Computed values

Q: What does GGA-PBE give for Ca3Mn2O7 [Cmcm] (-1.2% uniaxial strain along [001])?
A: The electron effective mass m* is 1.03 m_e.

Q: What does GGA-PBEsol give for NbW6 [Fmmm] (-3% uniaxial strain along [100], other dimensions held) (remark: doubtful: the k-mesh, or the interpolation on it, may be too coarse)?
A: The near-Fermi-level density of states (DOS, window half-width ≈ 0.2 eV) is 0.407 states/eV per atom.

Task: estimate the vdW-DF2 result for chromium(II,III) fluoride [C2/c] (spins ferromagnetic).
Answer: volume 13 A^3/atom
As measured, Cr2F5 (C2/c) has a volume of 12.85 Å³/atom (diffraction).

Task: estimate the GGA-PBEsol result for MnFePd6 [P4/mmm].
Answer: volume 14 A^3/atom

Q: What does DFT-LDA give for Mg2SnSiO6 [R3] (remark: doubtful: it includes the strain energy of another functional's geometry)?
A: The ΔE_f is -2.9 eV/atom.

Task: estimate the rev-vdW-DF2 result for Li2Nb4O11 [C2/m] (remark: doubtful).
Answer: electron effective mass m* 1.39 m_e

Task: estimate the GGA-PBE result for fct CoPt (at 6 GPa).
Answer: total magnetic moment per atom 1.1 μB per atom
Measurements on CoPt (P4/mmm) at ambient pressure find a net moment of 1.2 μB/atom.

Q: What does PET-MAD-S 1.6 (machine-learned potential) give for Pb2Sn2S3Se [R3m]?
A: The ΔE_f is -0.6 eV/atom.

Task: estimate the GGA-PBEsol result for ordered AlAs0.8Sb0.2 [I-4m2] (+0.5% biaxial strain in the (001) plane).
Answer: lattice parameter along the a axis 4.111 Å, c 28.68 Å, mass density 3.812 g/cm3, average nearest-neighbor distance 2.493 Å, shortest Al nearest-neighbour distance 2.478 Å and longest center-to-vertex distance in the Al coordination polyhedron 2.619 Å

Task: estimate the GGA-PBE result for Ta2As3P [Cm] (+2% uniaxial strain along [001]) (remark: without LO-TO splitting).
Answer: highest phonon wavenumber at q = 0 (without LO–TO splitting) 331 cm-1

Task: estimate the RPBE result for In2Ga2P3As [R3m] (+3% biaxial strain in the (0001) plane) (remark: doubtful: the gap is so narrow that the bands may be crossed or inverted).
Answer: calculated smallest valence-to-conduction band gap at the same k-point 0.028 eV

Task: estimate the GGA-PBEsol result for Al6PN5 [P31m].
Answer: calculated E_g 3.1 eV

Q: What does MACE-MPA-0 (machine-learned potential) give for Sr2SCl2 [Ibam]?
A: The ΔE_f is -2.3 eV/atom.

Task: estimate the rev-vdW-DF2 result for PdHg [P2_13].
Answer: calculated E_g 0.0 eV

Q: What does PBE+U give for GdNiGeSi2 [P2/m]?
A: The ΔE_f is -0.6 eV/atom.

Q: What does DFT-LDA give for YSc2In2N5 [Imm2] (-1% biaxial strain in the (001) plane)?
A: The lowest zone-center optical phonon frequency (negative if imaginary) is 102.8 cm-1.

Q: What does SevenNet-0 (machine-learned potential) give for LaAl3C3 [P6_3/mmc]?
A: The volume is 13 A^3/atom.

Task: estimate the r2SCAN meta-GGA result for ZnCd2Hg3S3Te3 [Cm] (+1% biaxial strain in the (001) plane).
Answer: volume 30 A^3/atom

Task: estimate the HSE03 result for Mg2Pb3Se5 [I4/mmm] (-0.8% uniaxial strain along [100]).
Answer: calculated smallest valence-to-conduction band gap at the same k-point 0.995 eV

Task: estimate the DFT-LDA result for Al2AsP [P3m1].
Answer: Debye temperature Θ_D from the average sound velocity 440.3 K

Q: What does r2SCAN meta-GGA give for AlVAs2Br2 [I-4m2] (+2% biaxial strain in the (001) plane) (remark: doubtful)?
A: The near-Fermi-level density of states (DOS, window half-width ≈ 0.2 eV) is 1.046 states/eV per atom.

Q: What does GGA-PBE give for MoPdGe [P-62m] (+3% biaxial strain in the (10-10) plane)?
A: The near-Fermi-level density of states (DOS, window half-width ≈ 0.2 eV) is 0.852 states/eV per atom, the strain energy is 19.94 meV per atom and the mean in-plane normal stress in the tension-positive convention is 6.665 GPa.

Q: What does GGA-PBEsol give for potassium hexachloromolybdate(IV) [Fm-3m] (+0.75% biaxial strain in the (111) plane)?
A: The near-Fermi-level density of states (DOS, window half-width ≈ 0.2 eV) is 0.550 states/eV per atom, the spin polarization near E_F is 100 %, the maximum local spin moment is 1.561 Bohr magnetons, the strain energy is -0.112 meV per atom and the mean in-plane normal stress in the tension-positive convention is 0.247 GPa.

Q: What does GGA-PBEsol give for Mn3AlC [Pm-3m] (remark: without LO-TO splitting)?
A: The highest phonon wavenumber at q = 0 (without LO–TO splitting) is 764 cm-1.